B2 N1 Sb1 (R3m, no. 160) was studied in DFT-PBEsol, where its density of states within about 0.2 eV of the Fermi level equals 0.214 states/eV per atom and its mean Fermi velocity equals 4.812 10⁵ m/s. Within DFT-PBEsol, O4 Si1 Zr1 (Cmmm, no. 65) (constrained to the ZrGeO4 lattice) (remark: without LO-TO splitting) is found to have a highest zone-center phonon frequency of 746 cm-1. Experiment gives unstrained O4 Si1 Zr1 (zircon, tetragonal, I41/amd) a highest zone-centre phonon of 1008 cm⁻¹ (Raman spectroscopy). ScPS4 (I-4) was studied in DFT-r2SCAN (remark: doubtful: it relaxed to a cell whose proportions differ from the given one's by over 8%), where its volume equals 24.4 Å³/atom. Within PBEsol+SOC, TaVMoSi6 (P2) (at 1.5 GPa) is found to have a density of states within about 0.2 eV of the Fermi level of 0.405 states/eV per atom. Within r2SCAN+rVV10, CdI2-type FeBr2 is found to have a net magnetic moment of 0.00 μB/atom. Experimentally, it has a saturation moment per atom of 1.416 μB (in a saturating field, 4.2 K, magnetization above the metamagnetic transition at 3.15 T). Bi1 Na1 Nb2 O6 (P4/mmm, no. 123) (under 10 GPa pressure) was studied in DFT-PBE, where its volume equals 12.5 Å³/atom. C6 Ge1 Si5 (P3m1, no. 156) (ε_[11-20] = -1.5%, uniaxial) was studied in DFT-PBEsol, where its lattice constant a equals 3.098 Å, its lattice constant c equals 15.26 Å, its density equals 3.768 g/cm³, its mean distance to the nearest neighbour equals 1.886 Å, its shortest distance from C to its first shell of neighbours equals 1.881 Å and its longest distance from C to its first shell of neighbours equals 1.981 Å. Ge1 Si1 (P2_1/m, no. 11) was studied in GFN1-xTB (tight binding) (remark: without LO-TO splitting), where its highest zone-center phonon frequency equals 429 cm-1. Measurements on Si0.5Ge0.5 (diamond-type random alloy, Fd-3m) find a highest zone-centre phonon of 490 cm⁻¹ (film, 300 K, Raman scattering). In1 O8 Si2 Ta1 (I-4m2, no. 119) was studied in DFT-PBE, where its formation energy equals -2.49 eV/atom. Hf2 La1 Na1 O6 (Amm2, no. 38) was studied in DFT-PBEsol, where its hole mass (harmonic mean over directions) equals 1.415 m_e. Al3 Zr4 (P6/mmm, no. 191) (-1.2% (0001) biaxial strain) was studied in DFT-r2SCAN, where its strain normal to the (0001) plane equals 0.705 %. Within WC, P1 W1 (Fm-3m, no. 225) (under 10 GPa pressure) (remark: doubtful: it includes the strain energy of another functional's geometry) is found to have an enthalpy relative to the WC type structure of 855.0 meV/atom. Within DFT-r2SCAN, SnGeSi10 (Cm) is found to have a volume of 21.3 Å³/atom. Within BLYP, TiMoAl4 (P2/c) is found to have a volume of 16.6 Å³/atom. Within DFT-PBE, a freestanding sheet of Br1 Cl1 Fe1 is found to have a net magnetic moment of 1.33 μB/atom. Cl1 F1 Na2 (R-3m, no. 166) was studied in DFT-PBEsol (remark: without LO-TO splitting), where its highest zone-center phonon frequency equals 249 cm-1. Within mBJ, Cd2 In1 O6 V1 (C2/m, no. 12) (ε = +2% along [001], all other strain components zero) is found to have a calculated smallest direct gap of 2.247 eV. A freestanding sheet of Se2 Zr1 (uniaxial strain of +6% in the sheet plane, transverse to the shortest primitive vector) was studied in HSE06@PBE, where its electron affinity equals 4.67 eV. A freestanding sheet of Bi1 Sb3 Te6 (biaxial strain ε∥ = +3%) was studied in RPBE+D3, where its ionization energy equals 5.00 eV. Mg1 O2 Sn1 (P4mm, no. 99) was studied in rev-vdW-DF2, where its lattice constant a equals 3.930 Å, its lattice constant c equals 13.64 Å, its density equals 4.139 g/cm³ and its mean distance to the nearest neighbour equals 2.102 Å. Mg1 O1 (P4_2/mnm, no. 136) was studied in rigid-ion Morse (force field), where its volume equals 12.6 Å³/atom. In the lab, Mg1 O1 (Fm-3m) shows a volume of 9.35 Å³/atom (300 K, diffraction). Within DFT (LDA), In3Ga2P5 (I-4m2) (+1.2% uniaxial strain along [100]) is found to have a hole mass (harmonic mean over directions) of 0.165 m_e, an energy relative to the unstrained cell of 1.074 meV/atom and a uniaxial stress, positive in tension of 1.242 GPa. Within DFT (LDA), Pd2 Si1 (P-62m, no. 189) (-3% (0001) biaxial strain) is found to have a strain normal to the (0001) plane of 5.146 %. Sn3SiO8 (Immm) (+2.25% biaxial strain in the (001) plane) was studied in HSE06@PBE, where its calculated band gap equals 2.83 eV.